formula	space group	system	method	remark	theoretical smallest valence-to-conduction band gap at the same k-point [eV]	measured
HfSi5C6	P3m1, trigonal	-	HSE06	-	1.808	-
GaAlAsP	Pmm2, orthorhombic	pressure: 1.5 GPa	GW (G₀W₀@PBE)	doubtful: the result may have an error that comes from the set-up or the analysis	2.057	-
GaAlInB5N8	Pm	-2.25% biaxial strain in the (001) plane, other dimensions held	HSE06@PBE	-	4.055	-
alpha-vanadium pentoxide	-	biaxially strained by +0.5% in the (100) plane	PBE0	-	4.436	unstrained V2O5 (Pmmn): smallest direct gap 2.3 eV (powder, diffuse reflectance)